Zr5Sn3 (#193) / DFT (r2SCAN) / formation energy per atom -0.63 eV/atom [lab value: formation enthalpy -570 kJ/mol, or -0.738 eV per atom]
delta-AlO(OH) (#31) / hybrid DFT (HSE06) / cell parameter a 2.829 Å / unit-cell parameter b 4.230 Å / c 4.715 Å [lab value: a = 2.83 Å (single crystal, 295 K, single-crystal X-ray diffraction, on the paper's own axes)]
orthorhombic BaBr2 (Pnma) / BLYP / cell parameter a 8.546 Å / unit-cell parameter b 5.233 Å / c 10.356 Å [lab value: a = 8.276, b = 4.956, c = 9.919 Å (quoted from Brackett et al., on the paper's own axes)]
In(OH)3 (#148) / DFT (r2SCAN) / computed band-gap energy 3.54 eV [lab value: In(OH)3 (Im-3): band gap 5.17 eV]
monoclinic ZnAs2 / revPBE+D3 / cell volume per atom 22.7 Å³ per atom [lab value: volume 23.29 Å³/atom (diffraction)]
tetragonal Mn2B (I4/mcm) / PBE0 / magnetic moment 2.32 μB/atom
half-Heusler TiPtSn (F-43m) / SCAN / computed band-gap energy 1.05 eV
GdPd (Cmcm) / HSEsol / magnetic moment 3.67 μB/atom